First-principles data

formula  space group  case  method  remark  theoretical band gap [eV]  expt.
(1 0 1) LaNbO₄ surface  I4₁/a  slab thickness = 14.6 Å  r²SCAN  -  4.60  LaNbO4 (C2/c): optical gap = 4.35 eV (from a fit that allows for excitons, at an unstated temperature, by diffuse reflectance, on a powder)
MgLaIrGe2  I-4m2  -  HSE  -  0.00  -
(0 1 0) Pb₃S₂Se surface  P2₁/m  slab thickness = 8.4 Å  MS2  -  1.49  -
(1 0 0) HfWO₄ surface  P4/nmm  slab thickness = 7.1 Å  vdW-DF-cx  doubtful: the cells may differ in a second way, such as a distortion that only some of them made, so their differences needn't come from the stated change  0.00  -
(1 0 0) Sr₂Cu₂Zn surface  Immm  slab thickness = 4.2 Å  GGA-PBEsol  -  0.00  -
(1 1 0) K₂MnHgCl₆ surface  P1̄  slab thickness = 14.4 Å  GAM  not the ground state; doubtful: the cells may differ in a second way, such as a distortion that only some of them made, so their differences needn't come from the stated change  2.53  -
Ni2Si  -  (100) film, about 8 Å thick  HISS  -  0.00  -
Na2SrCoO4  I-4  (100) surface, 14.2 Å film  HISS  -  3.04  -